First-principles data

Si₄TaW in Cmmm by PET-OMAD-S (machine-learned potential) → volume per atom 13.9 Å³/atom
BP in P6₃/mmc by rev-vdW-DF2 → volume per atom 15.9 Å³/atom; vs experiment: BP (F-43m): volume 11.77 Å³/atom (diffraction)
Co₃FeLu₂ in P6₃/mmc by DFT (PBE) → volume per atom 14.9 Å³/atom
B2 CoFe in Pm3̄m, uniaxially strained by +2% along [111] by EAM (force field) → volume per atom 11.5 Å³/atom; vs experiment: unstrained CoFe (Pm-3m): volume 11.66 Å³/atom (diffraction)
NaSr2SiI in P4mm by r2SCAN meta-GGA → volume per atom 43.5 Å³/atom
Th5Bi3 in P63/mcm by SevenNet-l3i5 (machine-learned potential) → volume per atom 31.4 Å³/atom
Fe₂NiPt in Pmmm, (010) in-plane biaxial strain of +0.8% by MACE-MPA-0 (machine-learned potential) → volume per atom 13.0 Å³/atom
BaO₆SrTi₂ in Amm2, uniaxially strained by -4.5% along [001] by rigid-ion Morse (force field) → volume per atom 12.2 Å³/atom
Ba2SrZr2SnO9 in P3m1, -1% biaxial strain in the (0001) plane by MACE-MPA-0 (machine-learned potential) → volume per atom 14.7 Å³/atom
Li₃S₅SeV₃ in Cm, (001) in-plane biaxial strain of -1.5% by PET-OMAD-S (machine-learned potential) → volume per atom 14.3 Å³/atom
Sr3Zr3In2N2 in P-4m2, +2.4% biaxial strain in the (001) plane by DFT (PBEsol) → volume per atom 22.6 Å³/atom
wurtzite SiGe in P63mc by PET-OMAD-S (machine-learned potential) → volume per atom 21.2 Å³/atom
PdPtS₂ in P3̄m1 by DFT (PBEsol) → volume per atom 16.0 Å³/atom
GeSi3 in P3m1, +1.6% uniaxial strain along [0001] by DFT (PBEsol) → volume per atom 21.0 Å³/atom
CMg₃Te in Pm3̄m, (001) in-plane biaxial strain of -1.6% by PET-OMat-S (machine-learned potential) → volume per atom 17.8 Å³/atom
PtZnZr₄ in C2/m, uniaxially strained by +1% along [100] by PET-OMat-S (machine-learned potential) → volume per atom 20.3 Å³/atom